DFT results

We ran OFR2 on MgScNS (P4/mmm) and found that its V/N is 14.1 Å3/atom. We ran r2SCAN+SOC on Ti3Ta3C4N2 (P4mm) and found that its V/N is 10.5 Å3/atom. When WTiMo2C4 (Pmm2) is calculated with DFT-r2SCAN, the V/N is 10.5 Å3/atom. We ran PBE0 on BeZn4Se2Te3 (Cm) and found that its V/N is 25.1 Å3/atom. When MgSe (P2_1/m) (at 1.5 GPa) is calculated with PET-MAD-S 1.6 (machine-learned potential), the V/N is 23.1 Å3/atom. We ran DFT-PBEsol on Ca2FeCo3Si2P2 (C2) (under biaxial strain of -1.2% in the (001) plane) and found that its V/N is 13.7 Å3/atom. When PtZn2Ga (P4/mmm) is calculated with HISS, the V/N is 14.9 Å3/atom. We ran MACE-MPA-0 (machine-learned potential) on HfTiO4 (Pmn21) and found that its V/N is 13.1 Å3/atom. We ran SevenNet-0 (machine-learned potential) on BiNbO4 (Cmc2_1) and found that its V/N is 14.6 Å3/atom. Experimentally, BiNbO4 (P-1) has a volume of 13.55 Å³/atom (diffraction). When B2 ScZn (Pm-3m) is calculated with LDA+SOC, the V/N is 17.3 Å3/atom. Experimentally, it has a volume of 18.80 Å³/atom (diffraction). We ran vdW-DF3-opt1 on KCdP (P63/mmc) and found that its V/N is 26.8 Å3/atom. We ran DFT-HSE06 on BaPt2Zn2 (I4/mmm) (at 3 GPa) and found that its V/N is 20.5 Å3/atom.